Computed values

crystal & symmetry & case & functional & volume [Å³/atom] & experimental value \\
\hline
C$_8$H$_8$ClNO$_6$ & P$\bar{1}$ & under an applied pressure of 6 GPa & rVV10 & 8.2 & C8H8ClNO6 (P-1) at ambient pressure: volume 10.37 Å³/atom (223 K, diffraction) \\